First-principles data

1. rock-salt ScN [Fm-3m], (001) plane strained biaxially by +4.5%: SCAN (remark: without LO-TO splitting) highest zone-center phonon 363 cm⁻¹; vs experiment: ScN (Fm-3m): highest zone-centre phonon 340.7 cm⁻¹ (film, spectroscopic ellipsometry)
2. LaScO3 [P3m1]: LDA (remark: doubtful: the cell is unstable against strain in DFT) elastic constant C11 212.8 GPa, elastic constant C12 171.5 GPa, elastic constant C13 95.80 GPa, elastic constant C33 163.1 GPa, elastic constant C44 75.07 GPa
3. BiRuO3 [R3c], +3% biaxial strain in the (0001) plane, other dimensions held: WC density of states within about 0.2 eV of the Fermi level 0.678 states/eV per atom
4. MoVSi2 [Cmmm]: LDA (VWN) density of states at the Fermi level 0.767 states/eV per atom, mean Fermi velocity 4.733 10⁵ m/s
5. AlBP2 [P-3m1]: PBE+D3(BJ) density of states within about 0.2 eV of the Fermi level 0.299 states/eV per atom
6. ErTaO4 [I-4m2]: MACE-MPA-0 (machine-learned potential) formation energy -3.42 eV per atom
7. VMoS3Se [P3m1]: PBE+D3(BJ) formation energy -0.93 eV per atom
8. RhO2 [P42/mnm], +1.5% uniaxial strain along [110]: PET-OMat-S (machine-learned potential) volume 10.7 Å³ per atom
9. CsRbSc2Se4 [C2/m], under uniaxial strain of -0.5% in the [001] direction: PBE lattice constant a 16.40 Å, lattice constant b 4.070 Å, lattice constant c 6.999 Å, density 4.480 g/cm³, mean distance to the nearest neighbour 2.936 Å, shortest distance from Se to its first shell of neighbours 2.753 Å
10. Fe3Co2 [I4/mmm]: EAM (force field) lowest optical phonon at the zone centre (negative if imaginary) 169.5 cm⁻¹
11. In2AlP3 [Cc]: PET-OMat-S (machine-learned potential) volume 24.3 Å³ per atom
12. PdPtCu6 [Fm-3m]: PET-OMat-S (machine-learned potential) volume 12.8 Å³ per atom
13. MnCo7 [Cmm2]: PET-OMat-S (machine-learned potential) (remark: without LO-TO splitting) highest zone-center phonon 273 cm⁻¹
14. IrCoGeSi [P21]: PBE (remark: doubtful) density of states within about 0.2 eV of the Fermi level 0.263 states/eV per atom
15. YGe2SbTe5 [P3m1], at the lattice parameters of ScGe2SbTe5: optB88-vdW theoretical band gap 0.41 eV
16. YS [Fm-3m], at the lattice parameters of LaS: PET-MAD-S 1.6 (machine-learned potential) longitudinal speed of sound in a polycrystal 4.629 km/s, transverse speed of sound in a polycrystal 2.851 km/s, elastic Debye temperature 317.8 K; vs experiment: YS (Fm-3m): longitudinal speed of sound 5.79 km/s (from the elastic constants, on a single crystal); unstrained YS (Fm-3m): transverse speed of sound 3.181 km/s (single crystal, isotropic average of ultrasonic single-crystal elastic constants), Debye temperature 358 K (single crystal, calorimetric, low-temperature specific heat)
17. MoSiC2 [P3m1], uniaxial ε_[0001] = +3%, ε⊥ = 0: r2SCAN (remark: without LO-TO splitting) highest zone-center phonon 768 cm⁻¹
18. Nb3WO8 [Cmmm], (010) plane strained biaxially by -2%: PET-OMat-S (machine-learned potential) energy relative to the unstrained cell 15.51 meV/atom, mean in-plane stress, positive in tension -10.63 GPa
19. InGe [I-4m2]: MACE-MPA-0 (machine-learned potential) volume 23.3 Å³ per atom
20. WGeSiO6 [P2], (010) plane strained biaxially by -1.6%: rev-vdW-DF2 lattice constant a 5.299 Å, lattice constant b 5.097 Å, lattice constant c 5.719 Å, density 4.213 g/cm³, mean distance to the nearest neighbour 1.693 Å, shortest distance from Si to its first shell of neighbours 1.590 Å
21. H2CoO2 [P-3m1]: r²SCAN+rVV10 lattice constant a 3.120 Å, lattice constant c 4.512 Å, density 4.058 g/cm³, mean distance to the nearest neighbour 1.192 Å, shortest distance from O to its first shell of neighbours 0.968 Å, longest distance from O to its first shell of neighbours 0.968 Å; vs experiment: a = 3.19, c = 4.66 Å (brucite type), density 3.81 g/cm³ (β, C6 type)
22. RuTiV2O8 [Cm]: PBE (remark: doubtful: it includes the strain energy of another functional's geometry) formation energy -2.24 eV per atom
23. La2NiIn5Ga5 [I-4m2], (001) plane strained biaxially by -1.6%: SevenNet-0 (machine-learned potential) energy relative to the unstrained cell 2.234 meV/atom, mean in-plane stress, positive in tension -0.913 GPa
24. RuPdGe2 [P21], (001) plane strained biaxially by +1.2%: PBE longest distance from Pd to its first shell of neighbours 3.079 Å, strain normal to the (001) plane -1.563 %
25. W3MoS8 [P-6m2], pressure: 6 GPa: GW (G₀W₀@PBEsol) theoretical band gap 0.88 eV; vs experiment: Mo0.25W0.75S2 (alloy, P63/mmc): optical gap 1.9 eV (1 layer, reflectance contrast at room temperature)
26. Hg2Bi [Fd-3m]: PBE+D3(BJ) density of states within about 0.2 eV of the Fermi level 0.515 states/eV per atom
27. low cristobalite (SiO2), sheared by +6.75% between the [001] and [100] axes: HSE06 theoretical smallest direct gap 7.462 eV; vs experiment: unstrained SiO2 (P42/mnm): optical gap 8.75 eV (single crystal, 290 K, optical absorption threshold)
28. CsKWF6 [P42/mmc]: PET-MAD-S 1.6 (machine-learned potential) volume 18.2 Å³ per atom
29. Ti3B2Si [P63/mmc], +1.6% biaxial strain in (0001), no Poisson relaxation: r2SCAN density of states within about 0.4 eV of the Fermi level 0.552 states/eV per atom
30. TiGeO4 [P-4m2]: rev-vdW-DF2 formation energy -2.38 eV per atom
31. Nb2InC [P63/mmc], at the lattice parameters of Hf2InC: PBE density of states within about 0.2 eV of the Fermi level 0.536 states/eV per atom
32. NaAuTe [Cmcm], at the lattice parameters of CuAuTe: PBE density of states within about 0.2 eV of the Fermi level 0.064 states/eV per atom